Computed values

| Crystal | Space group | System | Method | Remark | Result | measured |
|---|---|---|---|---|---|---|
| MgCdAt₄ | I4₁/a | - | r²SCAN+D4 | doubtful | hole effective mass mh* harmonically averaged over directions 1.244 m0 | - |
| yttrium gallium silicide (Y₂GaSi₂) | Immm | - | PET-MAD-S 1.6 (machine-learned potential) | - | formation energy per atom -0.74 eV atom⁻¹ | - |
| D022 TaNi₃ | - | +2.4% (100) biaxial strain | PET-OMat-S (machine-learned potential) | without LO-TO splitting | ω_max(Γ) 241 cm⁻¹ | - |
| Zr₄InO₂S | P-6m2 | - | DFT (r2SCAN) | - | formation energy per atom -1.78 eV atom⁻¹ | - |
| strontium tantalum nitride (Sr₃TaN₃) | Cmcm | - | DFT (r2SCAN) | - | ε(0) 17.2 | - |
| MnP-type NiGe | - | -3% (001) biaxial strain | WC | - | V/N 13.0 Å^3/atom | unstrained NiGe (Pnma): volume = 13.40 Å³/atom (diffraction) |
| D022 TaPd₃ | I4/mmm | +3.6% [100] uniaxial strain, lateral dimensions fixed | hybrid DFT (HSE06) | - | calculated bandgap energy 0.00 eV | - |
| InGa₅As₅Sb | P3m1 | - | PET-OMat-S (machine-learned potential) | - | elastic constant C44 27.03 GPa; VRH Poisson's ratio 0.252; estimated Vickers hardness (empirical correlation) 4.791 GPa; longitudinal wave speed cL in a polycrystal 4.313 km s⁻¹; shear sound speed (polycrystalline) 2.484 km s⁻¹; Debye temperature from elastic constants 277.8 K | - |
| lanthanum oxide (La₄O) | Pm-3m | - | hybrid DFT (HSE06) | - | density of electronic states g(E) within roughly 0.2 eV on either side of the Fermi level 0.846 states/eV per atom | - |
| In₂PN | P3m1 | - | DFT (r2SCAN) | - | lowest optical phonon frequency at Γ (imaginary shown as negative) 35.03 cm⁻¹ | - |
| Li₂TeO₃ | P321 | - | MACE-MPA-0 (machine-learned potential) | - | lowest optical phonon frequency at Γ (imaginary shown as negative) -220.1 cm⁻¹ | - |
| magnesium cadmium zinc telluride (MgCd₂Zn₂Te₅) | R3m | - | DFT (LDA) | - | formation energy per atom -0.46 eV atom⁻¹ | - |
| iron sulfide (FeS) | P6₃/mmc | - | DFT (PBEsol) | doubtful | Fermi-surface average of vF 2.506 10⁵ m/s | - |
| CaAl2Si2-type BaCd₂As₂ | P-3m1 | under an applied pressure of 2 GPa | PET-OMat-S (machine-learned potential) | - | V/N 27.3 Å^3/atom | - |
| Zr₃Ti₆CN₂ | C2/m | +1.6% (001) biaxial strain | DFT (PBEsol) | - | lowest optical phonon frequency at Γ (imaginary shown as negative) 115.1 cm⁻¹ | - |
| BaP3 | C2/m | +3% biaxial strain in the (100) plane | PET-OMat-S (machine-learned potential) | - | V/N 26.3 Å^3/atom | - |
| barium manganese oxide (Ba₂MnO₃) | Immm | - | HSEsol | without LO-TO splitting | ω_max(Γ) 514 cm⁻¹ | - |
| strontium lead fluoride (SrPbF₄) | R-3m | - | hybrid DFT (HSE06) | - | calculated bandgap energy 5.92 eV | - |
| Zr8TaW | P-1 | - | rev-vdW-DF2 | doubtful: it includes the strain energy of another functional's geometry | ΔE_mix vs. I4/m Zr₄W and I4/m Zr₄Ta -2.738 meV atom⁻¹ | - |
| CaCu4Cd | F-43m | - | MACE-MPA-0 (machine-learned potential) | - | V/N 16.1 Å^3/atom | - |
| cesium strontium bismuth bromide (CsSrBiBr₆) | P312 | +1.6% (11-20) biaxial strain | PET-OMat-S+D3(BJ) (machine-learned potential) | - | V/N 43.3 Å^3/atom | - |
| potassium lithium telluride (KLiTe) | Pnma | - | PET-OMAD-S (machine-learned potential) | - | V/N 28.1 Å^3/atom | KLiTe (P4/nmm): volume = 30.12 Å³/atom (diffraction) |
| Hf2TiMnAl3 | P6mm | -2% uniaxial strain along [11-20] | r²SCAN+rVV10 | doubtful | V/N 16.9 Å^3/atom | - |
| KCdSbBrCl₅ | P1 | - | DFT (r2SCAN) | - | largest normal-mode wavenumber at the simulation cell's Brillouin-zone center 239.9 cm⁻¹; ΔE_mix vs. P312 KCdSbCl₆ and P312 KCdSbBr₆ 0.045 meV atom⁻¹ | - |